hybrid DFT (HSE06) run on HgPdF4 [I4/mcm] finished: computed Eg (direct) = 2.32 eV
hybrid DFT (HSE06) run on Ac4NiMn3O12 [R-3] finished: mean atomic volume = 12.3 Å³/atom
r2SCAN+U run on Ni2MnTeO6 [R3] finished: mean atomic volume = 10.9 Å³/atom
DFT (r2SCAN) run on FeNiPt2 [P4/mmm] finished: G = 104 GPa, Young's modulus (Y) = 272 GPa
hybrid DFT (HSE06) run on Mn3(BO3)2 (manganese orthoborate) [Cc] finished: mean atomic volume = 11.2 Å³/atom [lab value: Mn3(BO3)2 (Pnnm): volume = 10.44 Å³/atom (diffraction)]
DFT (r2SCAN) run on ScCd3 [Pm-3m] finished: mean atomic volume = 21.4 Å³/atom [lab value: ScCd3 (P63/mmc): volume = 21.05 Å³/atom (diffraction)]
r2SCAN+rVV10 run on Fe2OBr [P4/mmm] finished: formation energy = -0.60 eV/atom
DFT-PBE run on MgCo2Ni2B4 [P-4m2] finished: computed E_gap = 0.00 eV